Calculated properties

| Compound | Symmetry | System | Functional | Remark | Result | experimental value |
|---|---|---|---|---|---|---|
| 2H-germanium | - | - | AM05 | - | volume 23 Å³ per atom | Ge (Fd-3m): volume = 22.64 Å³/atom (298 K, diffraction) |
| WCoBa2O6 | Fm-3m | - | GGA-PBE | - | magnetic moment per atom 0.3 μ_B/atom | saturation moment per atom = 0.21 μB (in a saturating field, 1.6 K, pulsed-field magnetization) |
| VTa3O10 | Pm | ε_biax = +3.6% in the (001) plane | LDA | - | average in-plane stress (tensile positive) 9.554 GPa | - |
| NbRuSr2O6 | P4/mmm | - | GGA-PBE | - | formation energy -2.4 eV/atom | - |
| MoTe2 | - | sheet, +1.5% uniaxial strain in its plane, at right angles to a shortest lattice vector | r²SCAN | - | ΔE vs. the undeformed cell 2.061 meV per atom; σ2D (uniaxial, tensile positive) 1.183 N/m | - |
| L10 CuNi | P4/mmm | - | rSCAN | - | volume 11 Å³ per atom | - |
| ordered W0.5Mo0.5S0.25Se1.75 | Pm | ε_biax = +1.5% in the (001) plane | r²SCAN+D3(BJ) | - | maximum distance from S to its first-shell neighbors 2.428 Å; strain component in the direction normal to (001) -0.618 % | - |
| Al3NiCo | R3m | ε_biax = -1% in the (0001) plane | GGA-PBEsol | - | electronic density of states near the Fermi level (within about 0.2 eV) 0.917 states/eV per atom; spin polarisation in the vicinity of the Fermi level -47.71 %; largest local spin magnetic moment μ_spin 1.125 μ_B; ΔE vs. the undeformed cell 1.338 meV per atom; average in-plane stress (tensile positive) -1.633 GPa | - |
| ordered Sc0.6Ga0.4N | I4/mmm | ε_biax = +3% in the (100) plane | GGA-PBEsol | - | ΔE vs. the undeformed cell 26.88 meV per atom; average in-plane stress (tensile positive) 13.21 GPa | - |
| In2CO | R3m | - | SevenNet-l3i5 (machine-learned potential) | without LO-TO splitting | highest optical phonon frequency at Γ 623 1/cm | - |
| PtRuNa4Sb4 | C2/m | - | r²SCAN+rVV10 | - | volume 25 Å³ per atom | - |
| PdBa4O6 | R-3c | +2.4% (10-10) biaxial strain, out-of-plane dimension fixed | r²SCAN | - | ⟨dNN⟩ 2.331 Å; min. Ba–1NN distance 2.652 Å; maximum distance from Ba to its first-shell neighbors 3.031 Å | - |
| Cs2PNO6 | Pm | ε_biax = -2% in the (100) plane | GGA-PBEsol | doubtful | directionally averaged hole effective mass (harmonic mean) 9.301 m₀ | - |
| Ti2CO | R-3m | +2% biaxial strain in the (11-20) plane | MACE-MPA-0 (machine-learned potential) | - | ΔE vs. the undeformed cell 10.18 meV per atom; average in-plane stress (tensile positive) 7.716 GPa | - |
| Sn2SiGe3 | P3m1 | - | SevenNet-l3i5 (machine-learned potential) | - | compression modulus 54 GPa | - |
| cadmium hafnate | Cm | - | SevenNet-l3i5 (machine-learned potential) | - | volume 13 Å³ per atom | - |
| HfSiN2O | P21 | - | MACE-MPA-0 (machine-learned potential) | - | compression modulus 54 GPa | - |
| BiSbSe2Te | - | two-dimensional crystal | GLLB-SC | - | theoretical minimum vertical band gap 1.942 eV | - |
| ordered Cd0.25Mg0.75O | P3m1 | +3.6% shear, axes [0001] and [11-20] | MACE-MPA-0 (machine-learned potential) | - | ΔE vs. the undeformed cell 1.722 meV per atom; shear stress τ 1.161 GPa | - |
| ordered AlAs0.25P0.75 | P-43m | ε_biax = +1.5% in the (111) plane | MACE-MPA-0 (machine-learned potential) | - | ΔE vs. the undeformed cell 5.692 meV per atom; average in-plane stress (tensile positive) 2.801 GPa | - |
| CuLiSb | P63mc | - | GGA-PBEsol | - | volume 17 Å³ per atom | - |
| silicon carbide | P3m1 | at p = 4.5 GPa | HSE06@PBE | - | theoretical band-gap energy 2.7 eV | SiC (2H, P63mc) at ambient pressure: band gap = 3.2 eV |
| ZrGeO4 | Pmn21 | - | AM05 | - | theoretical band-gap energy 1.8 eV | - |
| ordered Hf0.75Ti0.25S2 | - | two-dimensional crystal, +2% in-plane biaxial strain | MACE-MPA-0+D3(BJ) (machine-learned potential) | - | lowest optical phonon frequency at Γ (imaginary shown as negative) 35.49 1/cm | - |
| Au4InBi | R3 | - | GGA-PBEsol | - | theoretical band-gap energy 0.0 eV | - |
| AgH4YO4 | P2/m | - | PBE0@PBE | - | theoretical band-gap energy 4.2 eV | - |
| Zr2LaNaO6 | Fm-3m | - | GGA-PBE | - | formation energy -3.1 eV/atom | - |
| ordered ZnSe0.5Te0.5 | P3m1 | - | Stillinger-Weber (force field) | - | volume 26 Å³ per atom | - |
| HfTi2BaO6 | R3 | - | GGA-PBE | doubtful | volume 13 Å³ per atom | - |
| platinum dibismuthide | Pa-3 | cell parameters taken from PtSb2 | r²SCAN | - | ⟨dNN⟩ 2.688 Å; mean bond length between the Bi site and its 4 nearest neighbours 2.745 Å | - |
| PbCu2PAs | P4mm | - | PET-OMAD-S (machine-learned potential) | without LO-TO splitting | highest optical phonon frequency at Γ 249 1/cm | - |
| Ga2InAs3 | Pm | Pm chemical order, 50% hetero-pairs | PBE0 | - | theoretical band-gap energy 1.5 eV | - |